formula  symmetry  case  functional  calculated band gap E_g [eV]  expt.
hexagonal ordered Mg₀.₅Zn₀.₅O  P6̄m2  -  GGA-PBEsol  1.16  Mg0.5Zn0.5O (alloy): band gap = 4.5 eV (film)
defect chalcopyrite cadmium gallium selenide  I4̄  -  PBE0  3.08  band gap = 2.47 eV (powder, 295 K, diffuse reflectance)
zinc-blende BeSe  F-43m  -1.2% uniaxial strain along [110]  WC  3.55  unstrained BeSe (adamantine, F-43m): band gap = 4.3 eV (300 K)
hexagonal AuIn₂Sn  P6̄m2  same cell size and shape as AuAg₂Sn  r²SCAN  0.00  -
NaI  Fm-3m  -  HSE06@PBE  4.65  band gap = 5.9 eV (rock salt, mostly low-temperature values)
zincblende aluminum arsenide  F4̄3m  +1.5% (110) biaxial strain, out-of-plane dimension fixed  GGA-PBEsol  1.30  unstrained AlAs (F-43m): band gap = 2.13 eV (indirect)
O3-NaRhO2  R-3m  -  HSE06@PBE  3.09  band gap = 1.8 eV (298 K, UV-vis diffuse reflectance)
ScInAl2N4  P4mm  -  GGA-PBEsol  0.52  -
2H-aluminum nitride  -  -  PBE0  6.27  band gap = 6.2 eV (adamantine, 300 K)
AlB2-type tantalum diboride  P6/mmm  at p = 6 GPa  GGA-PBEsol  0.00  TaB2 (P6/mmm) at ambient pressure: band gap = 0 eV (metallic, no gap)
tetragonal IrCu  P4/mmm  same cell size and shape as NiCu  GGA-PBEsol  0.00  -
rhombohedral NaNCO  R3m  -  PBE0@PBE  6.64  -
1T-palladium ditelluride  -  -4.5% uniaxial strain parallel to [112̄0]  WC  0.00  unstrained PdTe2 (C6, P-3m1): band gap = 0 eV (a metal, no gap)
bcc lithium  -  initialized in the I4̄3d phase  r²SCAN  0.00  band gap = 0 eV (bcc, a metal, no gap)
trigonal CaGaSiH  P3m1  under biaxial strain of -3% in the (0001) plane  r²SCAN  0.53  -
tetragonal GaBAs₂  P4̄m2  under biaxial strain of +2% in the (001) plane  PBEsol0  1.84  -
TaMo2  I4/mmm  -  WC  0.00  -
zincblende zinc oxide  -  -  HSE  2.39  band gap = 3.27 eV (zinc blende)
cristobalite-type BPO4  I-4  at 4 GPa  GGA-PBEsol  7.53  -
tetragonal Sc₂InN₃  I4/mmm  +1.5% (001) biaxial strain, out-of-plane dimension fixed  PBE0  2.36  -
tetragonal InBN₂  P4̄m2  -  r²SCAN  1.12  -
HgZnSe2  P3m1  -  DFT-LDA  0.00  -
trigonal In₂AlN₃  P3̄m1  +2.4% uniaxial strain parallel to [0001]  revPBE  0.99  -
tetragonal lead titanate  -  -  DFT-LDA  1.60  -